| Crystal | Space group | System | Theory | Remark | Result | experiment |
|---|---|---|---|---|---|---|
| CaPt2GaGe | I4mm | - | r2SCAN+D3(BJ) | - | energy of formation -0.8 eV/atom | - |
| NaClF₂ | P6₃/mmc | - | r2SCAN | - | lowest optical phonon at the zone centre (negative if imaginary) -32.65 cm⁻¹; mean electronic relative permittivity 2.235; long-wavelength refractive index (mean over directions) 1.495; birefringence (extraordinary less ordinary index) 0.344 | - |
| ordered Zn₀.₂₅Cd₀.₅Hg₀.₂₅S | P-42m | - | LDA | - | volume 23 Å³/atom | - |
| Ba₂PbF₆ | Immm | - | SevenNet-l3i5+D3(BJ) (machine-learned potential) | - | volume 19 Å³/atom | - |
| SrCaPtAu | C2 | - | optPBE-vdW | - | density of states within about 0.4 eV of the Fermi level 0.389 states/eV per atom | - |
| BaCa2SeO6 | R-3 | - | PET-OMat-S (machine-learned potential) | without LO-TO splitting | top optical phonon 635 cm-1 | - |
| Ni₂PdSe₄ | Cmmm | - | r2SCAN | - | density of states within about 0.4 eV of the Fermi level 0.619 states/eV per atom; highest zone-centre vibration of the computed cell 244.0 cm⁻¹ | - |
| ordered Mg₀.₅Zn₀.₅O | Cmmm | at 4.5 GPa | PBEsol | - | volume 12 Å³/atom | - |
| Ir₃In₂Al | P4/mmm | +3.6% biaxial strain in the (001) plane | TM | - | volume 16 Å³/atom | - |
| ScIn3GaN5 | R3m | - | r2SCAN | - | hole mass (harmonic mean over directions) 0.573 m_e | - |
| IBr₃ | P-1 | at 2 GPa | HSE06+D3 | - | longest distance from Br to its first shell of neighbours 3.339 Å; change in volume -17.99 % | - |
| CaMg₅As₄ | P-3m1 | - | MACE-MPA-0 (machine-learned potential) | - | elastic constant C44 22.52 GPa; Poisson's ratio (Hill average) 0.317; longitudinal speed of sound in a polycrystal 4.905 km/s; transverse speed of sound in a polycrystal 2.539 km/s; elastic Debye temperature 298.3 K | - |
| ordered ScZrSi₁.₅Ge₀.₅As₂ | Fmm2 | - | PBEsol | - | energy of formation -0.7 eV/atom | - |
| Co₂AgAl | P3m1 | +1% uniaxial strain along [1-100] | AM05 | - | net moment 0.8 μB/atom | - |
| BeHgZnS₃ | Imm2 | +0.75% biaxial strain in the (100) plane | ωB97X | - | calculated band gap 7.1 eV | - |
| PbTa2O6 | P4/mmm | - | SOGGA | - | volume 14 Å³/atom | - |
| Cs2SnGeF2Br4 | Pm | - | LDA | - | mean electron mass 0.57 m_e | - |
| wurtzite-derived Zn₂PN₃ | - | +2% biaxial strain in the (010) plane, other dimensions held | PBEsol | without LO-TO splitting | top optical phonon 933 cm-1 | - |
| ordered Mg₀.₅Hg₀.₅S | P3m1 | +2.25% uniaxial strain along [1-100] | DD-RSH-CAM | - | calculated band gap 2.0 eV | - |
| Al2InGa2As5 | Cm | +2.4% biaxial strain in the (010) plane, other dimensions held | r2SCAN | - | calculated band gap 0.8 eV | - |
| NaAsSe2 | R-3m | - | mBEEF | - | volume 23 Å³/atom | NaAsSe2 (Pc): volume = 25.47 Å³/atom (100 K, diffraction) |
| ZrCoNiZn | F-43m | - | PBEsol | - | density of states within about 0.2 eV of the Fermi level 0.828 states/eV per atom; mean Fermi velocity 3.164 10⁵ m/s | - |
| FeC₂N₂S₂ | C2/m | +0.75% uniaxial strain along [100] | HISS | not the ground state | largest spin moment on one atom 3.500 μB | unstrained FeC2N2S2 (C2/m): ordered moment = 4.95 μB (for Fe, 10 K, neutron powder diffraction) |
| SrCaRu2Ge2 | P4mm | - | HSEsol | - | volume 21 Å³/atom | - |
| BaAlGaPo₄ | I222 | - | r2SCAN+rVV10 | - | calculated smallest direct gap 1.057 eV | - |
| 18R-ZnS | R3m | - | HSE06 | - | calculated smallest direct gap 3.399 eV | ZnS (sphalerite, F-43m): band gap = 3.54 eV (298 K) |
| ordered RhCo₂Al₀.₅Ga₂.₅ | I4/mmm | - | optB86b-vdW | - | net moment 0.1 μB/atom | - |
| Cd2SnO4 | Pbam | +1.2% biaxial strain in the (100) plane | DD-r2SCANH | - | calculated band gap 2.8 eV | - |
| ordered MgS₀.₂₅Te₀.₇₅ | Cm | +1% biaxial strain in the (001) plane | PET-OMAD-S (machine-learned potential) | - | energy relative to the unstrained cell 0.898 meV/atom; mean in-plane stress, positive in tension 0.470 GPa | - |
| HfSn₂GeO₈ | Pmmm | - | PBEsol | - | hole mass (harmonic mean over directions) 1.765 m_e; shear modulus (Hill average) 95.16 GPa; Young's modulus (Hill average) 246.9 GPa; Poisson's ratio (Hill average) 0.297; longitudinal speed of sound in a polycrystal 6.712 km/s | - |
| KH₂N | P2₁/m | - | PBEsol | - | energy of formation -0.4 eV/atom | formation enthalpy = -130 kJ/mol |
| NaScBi2O6 | R3 | - | MACE-MPA-0 (machine-learned potential) | - | lowest optical phonon at the zone centre (negative if imaginary) 106.8 cm⁻¹ | - |